DFT results

PBEsol predicts that Ga₄Al₂P₅As (Pmm2) (-0.5% uniaxial strain along [010]) has a CBM effective mass of 0.36 m_e.
PBEsol predicts that Sr₂IrO₄ (distrontium iridium tetroxide) (I4/mmm) has a density of electronic states g(E) within roughly 0.2 eV on either side of the Fermi level of 0.524 states/eV per atom.
r2SCAN predicts that a two-dimensional (2D) nanosheet of TaS₂ (tantalum disulphide) (+0.75% biaxial strain in its plane) has a density of electronic states g(E) within roughly 0.2 eV on either side of the Fermi level of 0.534 states/eV per atom, an E_strained − E_unstrained of 1.212 meV per atom and an average in-plane stress σ_2D (+ tensile, − compressive) of 0.898 N/m.
SevenNet-0 (machine-learned potential) gives ordered In₁.₅Al₀.₅AuSb₃ (C222) a formation enthalpy of -0.09 eV/atom.
PBEsol gives Ag2ClBr (Amm2) a formation enthalpy of -0.37 eV/atom.
rev-vdW-DF2 predicts that CoAgO4 (Amm2) (on the lattice of CoCuO4) has an average nearest-neighbor distance of 1.919 Å and an average nearest-neighbor distance at the 6-coordinate Ag site of 2.086 Å.
PET-OMat-S (machine-learned potential) predicts that ScAlPAs (Pmn2₁) (on the lattice of InAlPAs) (remark: without LO-TO splitting) has a top zone-centre optical mode of 375 cm^-1.
PBEsol predicts that NaCuSe (P4/nmm) has a length of lattice vector a of 4.021 Å, a lattice parameter c of 6.810 Å, a ρ_calc of 4.992 g/cc, an average nearest-neighbor distance of 2.658 Å, a distance from selenium to the closest atom in its first coordination shell of 2.509 Å and a longest center-to-vertex distance in the Se coordination polyhedron of 2.509 Å. Measurements on NaCuSe (P4/nmm) find a = 4.1, c = 6.82 Å (diffraction).
HSE06@PBE gives SnHfN₂ (Ima2) a calculated energy band gap of 2.15 eV.
PBE gives Cs₆Cr₂O₅ (Cm) (+0.5% uniaxial strain along [100]) a longest center-to-vertex distance in the Cr coordination polyhedron of 1.855 Å and an average strain perpendicular to the loading direction of -0.084 %.
PBE predicts that Sc₂LuAl₃O₉ (Cmmm) has a ρ_calc of 5.511 g/cc, an average nearest-neighbor distance of 1.927 Å, a length of lattice vector a of 5.176 Å, a b lattice parameter of 15.61 Å, a lattice parameter c of 3.654 Å and an average nearest-neighbor distance at the 20-coordinate Lu site of 2.835 Å.
rev-vdW-DF2 gives Sn₂AsF (Pmn2₁) a length of lattice vector a of 3.986 Å, a b lattice parameter of 9.854 Å, a lattice parameter c of 5.168 Å, a ρ_calc of 5.421 g/cc and an average nearest-neighbor distance of 2.512 Å.
PBE predicts that cubic perovskite potassium zinc trifluoride has a length of lattice vector a of 4.132 Å, a ρ_calc of 3.801 g/cc and an average nearest-neighbor distance of 2.237 Å. Experimentally, KZnF3 (Pm-3m) has a = 4.054 Å and a density of 4.024 g/cm³ (cubic perovskite, 295 K, X-ray density).
PBEsol gives Au2Ag7Sn3 (Amm2) (+2.4% shear strain between [010] and [100]) (remark: doubtful) a density of electronic states g(E) within roughly 0.4 eV on either side of the Fermi level of 0.283 states/eV per atom.
GLLB-SC predicts that alpha-disodium disulfide (P6̄2m) (-2% biaxial strain in the (0001) plane) has a m_h* (harmonic average over directions) of 1.195 m_e.
rVV10 predicts that FeC₂N₂S₂ (P1̄) (-0.8% biaxial strain in the (001) plane) has a longest center-to-vertex distance in the C coordination polyhedron of 1.175 Å and a lattice strain perpendicular to the (001) planes of 0.657 %.
LDA predicts that a sheet of TiSiTe (on the lattice of ZrSiTe) has a WF of 5.04 eV.
PET-OMAD-S (machine-learned potential) gives Sc2InBN4 (R-3m) (remark: without LO-TO splitting) a top zone-centre optical mode of 688 cm^-1.
GFN1-xTB (tight binding) gives Al2PAs (Cm) a volume of 21.5 Å3/atom.
SevenNet-0 (machine-learned potential) gives Cr₂NF₂Cl (Pmmm) a volume of 13.7 Å3/atom.
r2SCAN predicts that 27R-carborundum (R3m) (+3% biaxial strain in the (0001) plane, other dimensions held) has a CBM effective mass of 0.38 m_e. Experiment gives unstrained SiC (α, P63mc) an electron mass of 0.6 m_e (averaged effective mass).
PBE gives Ba2ScTaO6 (P4/mmm) (+1.5% biaxial strain in the (110) plane) a lattice strain perpendicular to the (110) planes of -0.871 %.
RPBE gives V3Fe3Ga2C2 (P-4m2) (remark: doubtful: it includes the strain energy of another functional's geometry) a formation enthalpy of -0.18 eV/atom.
rigid-ion Morse (force field) gives ordered Sn₀.₅Ge₀.₅O₂ (P4̄2₁m) (+3.38% shear strain between [100] and [001]) an E_strained − E_unstrained of 5.313 meV per atom and a shear stress τ of 4.733 GPa.
PBE predicts that LiHgSnSb₂ (P4̄m2) has a density of electronic states g(E) within roughly 0.2 eV on either side of the Fermi level of 0.301 states/eV per atom.
Stillinger-Weber (force field) predicts that ordered Cd₀.₂Zn₀.₈Se (I4̄m2) (+2.4% biaxial strain in the (001) plane, other dimensions held) has an E_strained − E_unstrained of 12.46 meV per atom and a mean in-plane normal stress in the tension-positive convention of 3.409 GPa.
vdW-DF-cx gives CsGeBrI₂ (Pmm2) a m_h* (harmonic average over directions) of 0.075 m_e.
MACE-MPA-0 (machine-learned potential) gives TiNbCN (R3m) (+2.25% shear strain between [1-100] and [0001]) an E_strained − E_unstrained of 2.775 meV per atom and a shear stress τ of 3.830 GPa.
PBE predicts that MgS (P63mc) has a volume of 23.6 Å3/atom. As measured, MgS (Fm-3m) has a volume of 17.61 Å³/atom (diffraction).
r2SCAN+rVV10 predicts that ordered Zn₀.₂₅Cd₀.₇₅O (P4̄3m) has a volume of 14.9 Å3/atom.
LDA gives YScO3 (R32) a formation enthalpy of -4.07 eV/atom.
PBEsol gives Ga₃PAs₂ (Imm2) a volume of 21.8 Å3/atom.